* ZrSiO4 in Cmmm: DFT (r2SCAN) lowest optical-branch frequency at the BZ center (negative for an imaginary mode) 142.7 cm⁻¹
* NaLaMoO5 in P4/nmm: HSE06@PBE computed smallest direct gap 4.946 eV
* Ga2Al3NAs4 in I-4m2: GFN1-xTB (tight binding) (remark: without LO-TO splitting) highest phonon wavenumber at q = 0 (without LO–TO splitting) 387 cm⁻¹
* Sr2SnTiO6 in Pmm2: DFT-PBE E_form -2.66 eV/atom
* HfZn in Pm-3m: DFT-PBEsol G_H 52.13 GPa, E_VRH 137.8 GPa, single-crystal elastic constant C11 160.4 GPa, single-crystal elastic constant C12 112.4 GPa, single-crystal elastic constant C44 87.10 GPa, polycrystalline Poisson's ratio ν (Hill average) 0.321
* ScGaAlN3 in I4mm: DFT-PBE volumetric mass density 5.067 g/cc, average nearest-neighbor distance 2.045 Å, a 3.076 Å, c lattice constant 12.72 Å, avg. NN distance at the Ga site (6 neighbors) 2.160 Å
* Ga3AlAs4 in Pmm2: PET-OMAD-S (machine-learned potential) average volume per atom 22.8 Å³/atom
* Ba2BiTaO6 in Pmm2: rev-vdW-DF2 average volume per atom 17.7 Å³/atom
* ScAuGa in P63mc: AM05 density of electronic states g(E) within roughly 0.2 eV on either side of the Fermi level 0.682 states/eV per atom
* NbSiC2 in P3m1: PET-OMat-S (machine-learned potential) E_form 0.06 eV/atom
* SnZrF6, sheet, +0.5% biaxial strain in its plane: HSE06@PBE computed smallest direct gap 6.554 eV
* CoAl2 in I4/mmm: DFT-PBEsol lowest optical-branch frequency at the BZ center (negative for an imaginary mode) 232.5 cm⁻¹
* In3GaTeSe3 in P3m1: PBE+D3 average volume per atom 30.2 Å³/atom
* Mn6RuPdN2 in P4/mmm, biaxial ε_∥ = -0.75%, (001) plane: DFT-PBE (remark: doubtful) out-of-plane strain ε_⊥ for the (001) orientation 0.406 %
* TlInSe3 in R3m: PBE+D3 (remark: doubtful) density of electronic states g(E) within roughly 0.2 eV on either side of the Fermi level 0.202 states/eV per atom
* TaSbO5 in Amm2: RPBE average electron effective mass 0.48 mₑ
* SrNb2O6 in P4/mmm, (001) in-plane biaxial strain of +2.25%, no out-of-plane cell relaxation: DFT-PBEsol average nearest-neighbor distance 2.068 Å, minimum first-shell coordination distance d_min of Sr 2.730 Å, maximum distance from Sr to its first-shell neighbors 2.837 Å
* LaBiRu2O6 in R3: DFT-PBE net magnetization 0.20 μ_B/atom
* tetragonal PbTiO3: SCAN computed energy gap 2.16 eV
* Y4P2S3 in P-6m2: DFT (r2SCAN) computed energy gap 0.00 eV
* Ta3TiC4 in Pmmm, under uniaxial strain of +3% in the [010] direction: DFT-PBE a 3.132 Å, cell parameter along the b axis 4.586 Å, c lattice constant 6.260 Å, volumetric mass density 11.80 g/cc, average nearest-neighbor distance 2.206 Å, minimum first-shell coordination distance d_min of C 2.199 Å
* Ag3CuSn2 in Immm: DFT (r2SCAN) average volume per atom 19.6 Å³/atom
* PbSe in Pm-3m: GFN1-xTB (tight binding) average volume per atom 22.6 Å³/atom [experimental value: PbSe (Fm-3m): volume = 28.45 Å³/atom (120 K, diffraction)]
* thortveitite-type Mg2As2O7 in C2/m, biaxial ε_∥ = +1.5%, (010) plane: PBE0@PBE computed energy gap 5.75 eV
* Nb2CAl in R-3m: DFT-PBE E_form -0.48 eV/atom
* orthorhombic Ca2Si: DFT (r2SCAN) computed smallest direct gap 0.533 eV [experimental value: band gap = 0.9 eV (298 K)]
* VWN2 in Pmm2, under 5 GPa pressure: DFT-PBEsol density of electronic states g(E) within roughly 0.2 eV on either side of the Fermi level 0.463 states/eV per atom, mean Fermi velocity ⟨v_F⟩ 4.099 10⁵ m/s
* NbSiAs in P4/nmm: PET-OMAD-S (machine-learned potential) lowest optical-branch frequency at the BZ center (negative for an imaginary mode) 116.2 cm⁻¹
* SiO2 in I4/mmm, +1.5% biaxial strain in the (001) plane: GLLB-SC computed energy gap 10.00 eV [experimental value: unstrained SiO2 (quartz, P3121): band gap = 9.0 eV (approximate)]
* rutile FeF2: WC (remark: not the ground state) net magnetization 1.33 μ_B/atom [experimental value: FeF2 (amorphous): saturation moment per atom = 1.3 μB (film, approximate; saturated at high field, below 21 K, magnetization)]
* ordered Zr0.25Ti0.75Si in Pm: DFT-PBEsol density of electronic states g(E) within roughly 0.4 eV on either side of the Fermi level 0.389 states/eV per atom
* CdSbAlS4 in I-4, under 4.5 GPa pressure: DFT-PBE average volume per atom 22.9 Å³/atom